Computed values

Crystal, Space group, System, Functional, Remark, Result, experiment
AlAuB4, P6/mmm, -, MACE-MPA-0 (machine-learned potential), doubtful: the cell is unstable against strain in DFT, second-order elastic constant C11 334.4 GPa; second-order elastic constant C12 193.0 GPa; second-order elastic constant C13 113.8 GPa; second-order elastic constant C33 92.71 GPa; second-order elastic constant C44 -816.3 GPa, -
CsCdInP2, C2/m, -, PET-MAD-S 1.6 (machine-learned potential), without LO-TO splitting, ω_max(Γ) 336 1/cm, -
Hf5Hg4Al, P4/mmm, on the lattice of Hf5Zn4Al, HSE06 hybrid DFT, -, calculated bandgap 0.0 eV, -
C2H6Zn, P2_1/c, under an applied pressure of 1 GPa, DD-RSH-CAM, -, calculated bandgap 7.0 eV, -
CdS, R3m, under uniaxial strain of -3% in the [1-100] direction, HSE06 hybrid DFT, -, cell volume per atom 25 Å³ per atom, unstrained CdS (F-43m): volume 24.81 Å³/atom (diffraction)
SiSn, P-3m1, -, r2SCAN meta-GGA, doubtful, calculated bandgap 0.5 eV, -
TaMoIr2Co4, Cmmm, under uniaxial strain of +1.5% in the [001] direction, v2-sregTM, -, net magnetization 0.2 μ_B/atom, -
C13H12N2O2, P-1, -, PET-OMat-S+D3(BJ) (machine-learned potential), without LO-TO splitting, ω_max(Γ) 3131 1/cm, -
Pt2NiZn, I4/mmm, ferromagnetically ordered, OFR2, "doubtful: the average over energy may be far from the value at the Fermi level itself, and can even change the other way", density of states within about 0.4 eV of the Fermi energy 0.783 states/eV per atom, -
Rb2CuCrCl6, P-3m1, spins parallel, r2SCAN meta-GGA, -, largest atomic spin magnetic moment 2.732 μB, -
LaVNO, P4/mmm, -, HSE06 hybrid DFT, -, ΔH_f -1.8 eV per atom, -
Y4BiSb3, Cmmm, -, r2SCAN meta-GGA, -, ΔH_f -1.3 eV per atom, -
Co3Ni3Cu, Cm, -, EAM (force field), -, cell volume per atom 11 Å³ per atom, -
Ta2GeSeTe, P3m1, -, LDA (VWN), -, calculated bandgap 0.0 eV, -
V3C, Pnma, -, r2SCAN meta-GGA, -, density of states within about 0.4 eV of the Fermi energy 0.755 states/eV per atom; energy relative to the Cmcm phase 24.22 meV/atom, -
IrPd2Ge4, P-1, "+2% uniaxial strain along [001], other dimensions held", r2SCAN meta-GGA, -, density of states within about 0.2 eV of the Fermi energy 0.310 states/eV per atom; ΔE vs. the undeformed cell 5.007 meV/atom; uniaxial stress σ (positive in tension) 4.846 GPa, -